{"compound": "Mg2Zn3S4Se", "space_group": "Cm", "method": "DD-r²SCANH", "calculated widest gap near the Fermi level [eV]": 4.060, "calculated gap between filled and empty levels [eV]": 4.060}
{"compound": "stannite Cu2HgSe4Sn", "space_group": "#121", "system": "tantalum at the tin position (Ta_Sn), 1 in every 4 substituted", "method": "AM05", "remark": "doubtful: it includes the strain energy of another functional's geometry", "substitution energy [eV]": 0.3}
{"compound": "AlO3V(100) slab", "space_group": "#11", "system": "film thickness 19.6 Å", "method": "HISS", "remark": "not the ground state", "electron affinity [eV]": 3.4}
{"compound": "Nb3V3GeSi2", "space_group": "P-62m", "method": "r2SCAN", "volume [Å³ per atom]": 15}
{"compound": "C2Ga2MoTa3(11-20) slab", "space_group": "#156", "system": "film thickness 6.2 Å", "method": "r2SCAN", "calculated band gap [eV]": 0.0}
{"compound": "La5Ag2In", "space_group": "I4/mcm", "system": "neutral Ag-on-La antisite (14-fold site), 32-atom cell", "method": "PBEsol", "density of states within about 0.4 eV of the Fermi level [states/eV per atom]": 1.242}
{"compound": "C7GeSi7Sn", "space_group": "#8", "system": "neutral germanium-on-silicon antisite (Ge_Si) (site 5 of 7), pure-element reservoirs, 48-atom supercell", "method": "LDA", "remark": "doubtful: it includes the strain energy of another functional's geometry", "formation energy [eV]": 1.0}
{"compound": "scheelite-type zirconium germanate", "method": "DD-r²SCANH", "calculated widest gap near the Fermi level [eV]": 6.738, "calculated gap between filled and empty levels [eV]": 6.738}
{"compound": "Co3Ir2", "space_group": "#139", "method": "PBEsol", "magnetic moment [μB per atom]": 0.9}
{"compound": "B2Pt3", "space_group": "#167", "method": "r2SCAN", "lattice constant a [Å]": 5.910, "lattice constant c [Å]": 12.18, "density [g/cm³]": 16.41, "mean distance to the nearest neighbour [Å]": 2.160, "shortest distance between two atoms [Å]": 2.160}
{"compound": "Al4NiRh3", "space_group": "#123", "method": "PBEsol", "reflectance at 589 nm [%]": 48.12, "refractive index at 589 nm": 2.489, "extinction coefficient at 589 nm": 2.649, "refractive index at 193 nm": 2.194, "extinction coefficient at 193 nm": 1.759}
{"compound": "TlNO2", "space_group": "P3121", "system": "(10-10) surface, 6.4 Å film", "method": "LDA", "calculated band gap [eV]": 1.7}
{"compound": "CaAg2S2", "space_group": "P-3m1", "system": "(11-20) surface, 4.1 Å film", "method": "LDA+SOC", "electron affinity [eV]": 3.7}
{"compound": "NZr2", "space_group": "#141", "system": "arsenic at the nitrogen position (As_N), 1 in every 10 substituted", "method": "r2SCAN", "density of states within about 0.4 eV of the Fermi level [states/eV per atom]": 0.439}
{"compound": "Ag2CdGeTe4", "space_group": "#82", "system": "neutral germanium-on-cadmium antisite (Ge_Cd), pure-element reservoirs, 32-atom supercell", "method": "HSE06", "remark": "doubtful: it includes the strain energy of another functional's geometry", "formation energy [eV]": 1.9}
{"compound": "tetragonal yttrium niobate", "space_group": "#88", "method": "r2SCAN", "calculated band gap [eV]": 4.3, "measured": "YNbO4 (C2/c): band gap 4.4 eV (transmittance)"}